Simulation summary

Calculations on ErPO4 (erbium phosphate) in I41/amd, No. 141 with r2SCAN+D3 yield a highest phonon at Γ with LO-TO splitting of 1198 cm⁻¹. Calculations on beta-germanium telluride with HSE06+D3 yield a volume of 25.1 Å³ per atom. In the lab, it shows a volume of 27.16 Å³/atom (diffraction). With PBE+D3, we obtain for Ca12Al14O33 (C12A7) in I-4, No. 82 a volume of 14.6 Å³ per atom. Calculations on K2Mg(CO3)2 (potassium magnesium carbonate) in R-3m, No. 166 with BLYP yield an elastic constant C33 of 45.2 GPa, an elastic constant C44 of 13.4 GPa and an elastic constant C66 of 45.7 GPa. With r2SCAN+D4, we obtain for AgTaO3 in R3c a calculated band gap of 2.30 eV. Calculations on Rb4Ge(P2Se6)2 in Pca21 with optB86b-vdW yield a volume of 29.6 Å³ per atom. As measured, Rb4Ge(P2Se6)2 (Pca21) has a volume of 30.18 Å³/atom (293 K, diffraction). With BEEF-vdW, we obtain for Tl4Ta2S11 in P-1, No. 2 a volume of 29.4 Å³ per atom. As measured, it has a volume of 25.74 Å³/atom (diffraction). With r2SCAN+D3, we obtain for RbBO2 (rubidium metaborate) in R-3c, No. 167 a volume of 15.8 Å³ per atom. In experiments on it, the volume is 16.12 Å³/atom (293 K, diffraction).